H4I4SeTe3Ti4 (#160)
functional: hybrid DFT (HSE06)
computed minimum direct band gap: 1.971 eV

NaCl-type mercury sulfide
functional: hybrid DFT (HSE06)
D(E) averaged from about 0.2 eV below to about 0.2 eV above EF: 0.340 states/eV per atom
average vF: 4.983 10⁵ m/s
single-crystal elastic constant C11: 90.33 GPa
single-crystal elastic constant C12: 73.18 GPa
single-crystal elastic constant C44: 27.96 GPa

TiPtIn (P-62m)
functional: DFT (PBEsol)
heat of formation: -0.61 eV/atom

lithium hexahydridoplatinate(IV) (Li2PtH6) (#225), -2% strain applied along the [110] axis
functional: DFT (r2SCAN)
cell volume per atom: 8.1 Å³ per atom

Al4GaN5 (#119)
functional: DFT (PBEsol)
elastic-constant Debye temperature TD: 824.7 K

Cr5CsTe8 (#12), P = 0.5 GPa
functional: DFT (r2SCAN)
total magnetic moment per atom: 1.07 μ_B/atom

CdCsO6P3 (#146)
functional: DFT (PBEsol)
cell volume per atom: 17.3 Å³ per atom

corundum-type gallium oxide
functional: rSCAN
electron effective mass m*: 0.24 mₑ
experiment: Ga2O3 (alpha (corundum, rhombohedral), R-3c): electron mass = 0.297 m_e (film, in the basal plane, infrared ellipsometry)

In2Mn3Si (#65)
functional: DFT (PBEsol)
cell volume per atom: 15.1 Å³ per atom

Cs2FeSe2 (Ibam)
functional: DFT (r2SCAN)
polycrystalline shear modulus in the Voigt-Reuss-Hill approximation: 6.76 GPa
VRH Young's modulus: 18.20 GPa
largest local magnetic moment (spin contribution): 3.448 Bohr magnetons
Poisson's ratio (Voigt–Reuss–Hill average): 0.345
longitudinal sound velocity vl (polycrystalline): 2.530 km s⁻¹
speed of sound (shear waves, polycrystal): 1.230 km s⁻¹

Cs3RbSe2 (#115)
functional: DFT (PBEsol)
cell volume per atom: 46.4 Å³ per atom

Mg2Mn2S3Se (Cm), +1% uniaxial strain along [001]
functional: DFT (PBEsol)
total magnetic moment per atom: 0.00 μ_B/atom

Cr3Si-type Mo3Pt, P = 10 GPa
functional: HSE12s
computed electronic band gap: 0.00 eV
experiment: Mo3Pt (A15, Pm-3n) at ambient pressure: band gap = 0 eV (a metal, no gap)

Au5CoFePt (#25)
functional: TM
remark: doubtful: it includes the strain energy of another functional's geometry
heat of formation: 0.13 eV/atom

CSi5 (R32)
functional: PBE0
computed minimum direct band gap: 2.235 eV

Cr4WZr (#51)
functional: PET-OMat-S (machine-learned potential)
polycrystalline shear modulus in the Voigt-Reuss-Hill approximation: 58.17 GPa
VRH Young's modulus: 160.1 GPa
Poisson's ratio (Voigt–Reuss–Hill average): 0.376
longitudinal sound velocity vl (polycrystalline): 5.545 km s⁻¹
speed of sound (shear waves, polycrystal): 2.472 km s⁻¹
elastic-constant Debye temperature TD: 344.2 K